Computed values

[PBE] MnPtSe3S, freestanding sheet: magnetic moment = 0.50 μB/atom
[PBEsol] CrPtTe2 (space group P-3m1), (11-20) surface, 8.3 Å film: magnetic moment = 0.76 μB/atom
[LDA] CoFe (space group Cmmm, orthorhombic): magnetic moment = 2.16 μB/atom [expt.: CoFe (Pm-3m): net moment 2.42 μB/atom (at room temperature, by vibrating sample magnetometry, on an annealed powder)]
[PBE+U] NiWO4(001) slab (space group P2/c, monoclinic), film 9.8 angstroms in thickness: magnetic moment = 0.33 μB/atom
[rSCAN] NiAg (space group P4/mmm, tetragonal): magnetic moment = 0.18 μB/atom
[PBE] awaruite (FeNi3): magnetic moment = 1.19 μB/atom [expt.: saturation moment per atom 1.22 μB (single crystal, 300 K, atomically ordered, volume magnetization)]
[r2SCAN] Fe2B(101) slab (space group I4/mcm, tetragonal), film 6.4 angstroms in thickness: magnetic moment = 1.62 μB/atom
[r2SCAN] Mn3Sn(0001) slab (space group P6_3/mmc, hexagonal), film 8.6 angstroms in thickness: magnetic moment = 2.56 μB/atom
[r2SCAN] PrHg2(11-20) slab (space group P6/mmm, hexagonal), film 5.1 angstroms in thickness (remark: not the ground state): magnetic moment = 1.30 μB/atom
[LDA] Co2Cu2Al(110) slab (space group Imm2, orthorhombic), film 6.2 angstroms in thickness: magnetic moment = 0.53 μB/atom
[PBE] MoMn (space group Cmmm): magnetic moment = 0.74 μB/atom
[LDA] CoSnCl6 (space group R3, rhombohedral): magnetic moment = 0.38 μB/atom
[PBE] CeSi (space group Pnma, orthorhombic): magnetic moment = 0.42 μB/atom [expt.: saturation moment per atom 0.875 μB (orthorhombic FeB-type, single crystal)]
[PBE] MnFeAl2Sn2 (space group P-4m2), (001) surface, 17.9 Å film: magnetic moment = 0.34 μB/atom
[PBE] Pt, film with its surfaces parallel to the (111) planes, thickness of about 12 Å, with substitution of the outermost Pt by Ni: magnetic moment = 0.52 μB/atom
[r2SCAN] B2 FeRh(110) slab (space group Pm-3m, cubic), film 12.6 angstroms in thickness: magnetic moment = 2.18 μB/atom